Calculated properties

Within r2SCAN, tetragonal HfVGe [P4/nmm, no. 129] is found to have an average volume per atom of 16.4 Å³/atom.
tetragonal Y$_3$Ru$_2$In [P4/mmm, no. 123] was studied in r2SCAN, where its average volume per atom equals 21.9 Å³/atom.
Within PBEsol, La2GeS5 [Pbam] is found to have an average volume per atom of 20.9 Å³/atom. In the lab, La2GeS5 (P21/c) shows a volume of 23.47 Å³/atom (diffraction).
Within PBEsol, tetragonal Ti$_4$CoRh [P4/mmm, no. 123] is found to have an average volume per atom of 14.3 Å³/atom.
Within r2SCAN, orthorhombic ErSnGe [Cmcm, no. 63] is found to have an average volume per atom of 23.3 Å³/atom.
Within PBEsol, trigonal MgCu$_2$Zn$_3$O$_6$ [P31m, no. 157] is found to have an average volume per atom of 11.7 Å³/atom.
Within MACE-MPA-0 (machine-learned potential), orthorhombic CaPdIn$_2$ [Cmcm, no. 63] is found to have an average volume per atom of 23.3 Å³/atom.
Within PET-OMat-S (machine-learned potential), TiCo4Ni [F-43m] is found to have an average volume per atom of 11.9 Å³/atom.
triclinic SrMgHfZrSb$_4$ [P$\bar{1}$, no. 2] was studied in PBEsol, where its average volume per atom equals 27.1 Å³/atom.
tetragonal CdZnTe$_2$ [I$\bar{4}$2d, no. 122] was studied in Stillinger-Weber (force field), where its average volume per atom equals 31.1 Å³/atom.
monoclinic SrCaHfBiO$_6$ [Cm, no. 8] was studied in PBEsol, where its average volume per atom equals 14.1 Å³/atom.
monoclinic Hf$_2$Ti$_4$In$_3$ [C2/m, no. 12] was studied in r2SCAN+D3(BJ), where its average volume per atom equals 19.3 Å³/atom.